Computed values

1. MgMn2NAs in Cmcm: SevenNet-l3i5 (machine-learned potential) frequency of the lowest Γ-point optical mode (negative values denote imaginary frequencies) 92.74 1/cm
2. K2RbYI6 in R3: PBEsol formation energy from the elements -1.63 eV atom⁻¹
3. InGa2Ge in R-3m: BLYP electronic DOS in a window of about ±0.2 eV centered on the Fermi energy 0.428 states/eV per atom, average Fermi velocity 10.76 10⁵ m/s
4. Si4C3Ge in P-43m, at 3 GPa: HSE06 calculated band gap 0.00 eV
5. SrCu2Zn in R-3m: r2SCAN formation energy from the elements -0.16 eV atom⁻¹
6. magnesium silicide in Fm-3m: r²SCAN+rVV10 atomic volume 21.0 Å3/atom [expt.: volume = 21.34 Å³/atom (diffraction)]
7. Hf2CoN in Cmcm, -0.8% uniaxial strain along [010]: r2SCAN a-axis length 3.135 angstrom, lattice parameter b 15.66 angstrom, lattice parameter c 4.477 angstrom, density ρ 12.99 g cm⁻³, average nearest-neighbour interatomic distance 2.313 angstrom, minimum first-shell coordination distance d_min of Co 2.492 angstrom
8. ordered In0.5Al0.5Si in P4/mmm: r2SCAN frequency of the lowest Γ-point optical mode (negative values denote imaginary frequencies) 52.55 1/cm
9. Hf3C2P in P-3m1: PBEsol electronic DOS in a window of about ±0.2 eV centered on the Fermi energy 0.199 states/eV per atom, Hill shear modulus 149.9 GPa, Hill Young's modulus E_H 362.6 GPa, elastic constant C11 394.8 GPa, elastic constant C12 104.9 GPa, elastic constant C13 123.7 GPa
10. Au2AgZn in P4/mmm: r²SCAN+rVV10 atomic volume 16.2 Å3/atom
11. copper thiophosphate in I-42m: PET-OMAD-S (machine-learned potential) bulk elastic modulus 93 GPa
12. In3Ga3As4Sb2 in P3m1: PET-MAD-S 1.6 (machine-learned potential) atomic volume 27.7 Å3/atom